Calculated properties

Compound & Space group & Case & Functional & Remark & Result & experimental value \\
\hline
Gd2S3-type Y$_{2}$O$_{3}$ & - & - & r²SCAN & - & density-of-states mass of the electrons 0.69 mₑ; electron mass in the lightest direction 0.68 mₑ; electron mass in the heaviest direction 0.73 mₑ; electrons' distance to the next band at their edge 0.82 eV; density-of-states mass of the holes 5.64 mₑ; hole mass in the lightest direction 1.90 mₑ & - \\
LaScZn2 & P4/mmm & - & r²SCAN & - & density 5.90 g/cm³; energy above competing phases 26 meV/atom; cohesive energy 3.07 eV/atom; states at Fermi level 0.80 per eV per atom & - \\
PbGa2O4 & Ama2 & - & HSE06 with spin-orbit coupling & - & Rashba coefficient of the valence edge in HSE06 0.12 eV Å; overall share of the conduction edge's spins on one axis in HSE06 100 %; excess of the least direct gap over the band gap with spin-orbit coupling in HSE06 0.09 eV; overall share of the valence edge's spins on one axis in HSE06 67 %; valley splitting of the valence edge in HSE06 0.000 meV & - \\
potassium lanthanum copper sulfide KLa$_{2}$CuS$_{4}$ & Cmcm, No. 63 & - & HSE & - & calculated least direct gap 2.08 eV & - \\
intermetallic Hf$_{3}$In$_{4}$ & P4/mbm, No. 127 & - & r²SCAN & - & density 10.16 g/cm³; energy above competing phases 132 meV/atom; cohesive energy 4.22 eV/atom; states at Fermi level 0.70 per eV per atom & - \\
calcium nitride Ca$_{2}$N & I4$_{1}$/amd, No. 141 & - & r²SCAN & - & volume 22.4 Å³ per atom & Ca2N (R-3m): volume = 24.02 Å³/atom (298 K, diffraction) \\
thallium vanadium oxide Tl$_{3}$VO$_{4}$ & Imm2, No. 44 & - & r²SCAN & - & hole mass in the heaviest direction 1.78 mₑ; holes' distance to the next band at their edge 1.31 eV; electrons' least distance to the next band, among the states near their edge 0.28 eV; holes' least distance to the next band, among the states near their edge 1.03 eV & - \\
stannite Cu2CdSnS4 & I-42m & - & r²SCAN & - & hole mass in the heaviest direction 1.01 mₑ; holes' distance to the next band at their edge 0.02 eV; electrons' least distance to the next band, among the states near their edge 1.90 eV; holes' least distance to the next band, among the states near their edge 0.00 eV; mean mass of the heavier carrier 0.90 mₑ & - \\
CuAl$_{2}$Ge$_{2}$As$_{5}$ & C2, No. 5 & gap: HSE06, wavelength: 589, thickness: 500 & r²SCAN+rVV10 with independent particles and HSE06's gap & - & spread of the onset of absorption between polarisations 0.16 eV; absorption coefficient at 589 nm 27.00 per μm; limiting solar efficiency of a film 500 nm thick 27.3 %; electronic permittivity by independent particles 12.38 & - \\
BaMg$_{2}$Se$_{2}$S & Cmc2$_{1}$, No. 36 & - & r²SCAN & without LO-TO splitting & top optical phonon 342 cm⁻¹ & - \\
Th$_{4}$C$_{3}$N & Pm$\bar{3}$m, No. 221 & - & GGA-PBEsol & - & logarithmic mean energy of the phonons that couple 29.0 meV; London penetration depth without defects 68 nm; coherence length without defects 45 nm; spread of the superconducting gap over the Fermi surface 26 %; product of λ and the phonons' mean square energy 778 meV² & - \\
calcium osmium silicide CaOsSi & P4/nmm, No. 129 & - & r²SCAN & - & calculated band gap 0.00 eV & - \\
intermetallic Pd$_{2}$PtCdTl$_{2}$ & Cmmm, No. 65 & - & r²SCAN & - & energy of formation -0.26 eV per atom & - \\
α-TiNBr & - & - & r²SCAN+D4 & or more & electron mass in the heaviest direction 50 mₑ; hole mass in the heaviest direction 50 mₑ & - \\
sodium zinc phosphide NaZnP & P4/nmm, No. 129 & - & r²SCAN+rVV10 & - & density 3.60 g/cm³; energy above competing phases 13 meV/atom; cohesive energy 2.64 eV/atom & - \\
intermetallic Y$_{5}$Ru$_{2}$ & C2/c, No. 15 & - & PBE, from the Fermi surface & - & mean plasma frequency 1.77 eV & - \\
Pa2Sb3Te & P4mm & - & r²SCAN+rVV10 & the magnetic order is undecided & largest atomic moment 0.97 μB; magnetisation 0.13 T; size of the spin polarisation at Fermi level 38 %; lead of parallel spins over the best other order 1 meV per magnetic atom & - \\
titanium niobium molybdenum boride TiNbMoB$_{2}$ & Pmc2$_{1}$, No. 26 & - & phonons alone in r²SCAN, at 300 K & - & mean free path of electrons at 300 K in r2SCAN 19.0 nm & - \\
Ba2MgF6 & Fm-3m & - & r²SCAN & - & energy of formation -4.01 eV per atom & - \\
NaTaO3 & R3m & - & r²SCAN & - & electronic permittivity 4.53; lowest optical vibration 55 cm⁻¹; highest vibration at Γ, with the longitudinal shift 876 cm⁻¹; frequency of Na in step with its own copies 124 cm⁻¹ & - \\
PdSbTe & P2$_{1}$3, No. 198 & - & r²SCAN & - & density 8.17 g/cm³; energy above competing phases -34 meV/atom; cohesive energy 3.34 eV/atom; states at Fermi level 0.44 per eV per atom & - \\
Ba2SmTaO6 & R-3 & - & r²SCAN & - & density 7.48 g/cm³; energy above competing phases -61 meV/atom & - \\
potassium barium gold antimonide KBaAu$_{2}$Sb$_{2}$ & P$\bar{3}$m1, No. 164 & - & phonons alone in r²SCAN, at 300 K & - & mean free path of electrons at 300 K in r2SCAN 18.2 nm & - \\
YSe$_{2}$S & Cmcm, No. 63 & - & r²SCAN, for the best-conducting or the mean polarisation & - & energy of the lowest plasmon for the best-conducting or the mean polarisation 3.50 eV & - \\
hexagonal Na$_{3}$Sb & - & - & r²SCAN+rVV10 & - & lowest optical vibration at Γ 47 cm⁻¹; highest vibration at Γ, with the longitudinal shift 209 cm⁻¹ & - \\
lanthanum bromide LaBr$_{2}$ & I4/mmm, No. 139 & - & r²SCAN+rVV10 & - & net moment 0.00 μB per atom & - \\
Nb$_{3}$GeH & P4$_{2}$/mmc, No. 131 & - & r²SCAN & - & volume 14.3 Å³ per atom & - \\
LaCdSbO & P4/nmm, No. 129 & - & r²SCAN & - & volume 23.1 Å³ per atom & - \\
Sn$_{4}$O(PO$_{4}$)$_{2}$ & I$\bar{4}$, No. 82 & - & HSE & - & calculated least direct gap 3.58 eV & - \\
spinel MgSc$_{2}$Se$_{4}$ & Fd$\bar{3}$m, No. 227 & temperature: 300, grain: 50 & Boltzmann equation in PET-MAD, on a structure that the potential relaxed and DFT didn't & - & mean lattice thermal conductivity at 300 K by the Boltzmann equation in a learned potential 7.34 W/(m K); lattice thermal conductivity in its best direction at 300 K by the Boltzmann equation in a learned potential 7.34 W/(m K); lattice thermal conductivity in its worst direction at 300 K by the Boltzmann equation in a learned potential 7.34 W/(m K); ratio of the best direction's lattice thermal conductivity to the worst's at 300 K by the Boltzmann equation in a learned potential 1.00; mean lattice thermal conductivity with one isotope of each element at 300 K by the Boltzmann equation in a learned potential 7.55 W/(m K); mean width of the phonons, as a share of their frequency, at 300 K by the Boltzmann equation in a learned potential 1.0 % & - \\
ScGeS3 & P-31m & - & HSE & - & calculated least direct gap 1.76 eV & - \\
GaSCl & Pnma, No. 62 & - & r²SCAN+rVV10 & - & volume 24.0 Å³ per atom & - \\